Calculated properties

compound  space group  case  functional  result  experiment
rock-salt ScN  Fm-3m  -2.4% uniaxial strain along [110]  DFT (PBE)  D(E) averaged from about 0.2 eV below to about 0.2 eV above EF 0.025 states/eV per atom; energy difference ΔE with respect to the unstrained lattice 8.341 meV atom⁻¹; longitudinal stress in uniaxial tension (+) or compression (−) -9.587 GPa  -
Sc4InN5  C2/m  (001) biaxial strain, ε = +2%  r2SCAN meta-GGA  volume per atom 12 Å³/atom  -
TiMoN2  P-6m2  under an applied pressure of 3 GPa  DFT (PBEsol)  lowest Γ-point phonon frequency excluding acoustic modes (imaginary reported as negative) 250.3 cm-1  -
Cr2OSCl2  Pmm2  at the lattice parameters of Cr2OSBr2  r2SCAN+rVV10  average distance from each atom to its closest neighbor 2.247 angstrom; mean bond length between the Cl site and its 2 nearest neighbours 2.367 angstrom  -
Cs4HfSnCl12  R-3m  (10-10) biaxial strain, ε = +3%  DFT (PBEsol)  energy difference ΔE with respect to the unstrained lattice 2.779 meV atom⁻¹; average in-plane stress (tensile positive) 0.531 GPa  -
Hg5SSe4  I-4m2  -  PET-OMAD-S (machine-learned potential)  E_f -0.2 eV per atom  -
cubic BaZrO3  Pm-3m  initialized in Pm-3m symmetry  DFT (PBE)  lowest Γ-point phonon frequency excluding acoustic modes (imaginary reported as negative) 98.21 cm-1; relative permittivity εr (electronic contribution, averaged over directions) 4.877; long-wavelength refractive index n∞ averaged over polarisation directions 2.208; birefringence Δn (ne − no) 0.000  electronic permittivity = 4
Li2CdPb  Fm-3m  at the lattice parameters of Li2MgPb  r2SCAN meta-GGA  D(E) averaged from about 0.2 eV below to about 0.2 eV above EF 0.318 states/eV per atom; mean Fermi velocity ⟨vF⟩ 10.48 10⁵ m/s  -
YGe2GaSe5  P3m1  -  HSE06 hybrid DFT  calculated Eg (direct) 0.930 eV  -
Ag2V3S6Te  P-62m  -  DFT (PBEsol)  volume per atom 17 Å³/atom  volume = 17.74 Å³/atom (293 K, diffraction)
rock-salt RbBr  Fm-3m  [001] axis strained uniaxially by -1%  r2SCAN+D3(BJ)  hole conductivity effective mass (directional harmonic mean) 1.446 mₑ; energy difference ΔE with respect to the unstrained lattice 0.529 meV atom⁻¹; longitudinal stress in uniaxial tension (+) or compression (−) -0.411 GPa  -
B2NP  Cm  -1.2% uniaxial strain along [001]  PBE+D3  energy difference ΔE with respect to the unstrained lattice 1.719 meV atom⁻¹; longitudinal stress in uniaxial tension (+) or compression (−) -4.692 GPa  -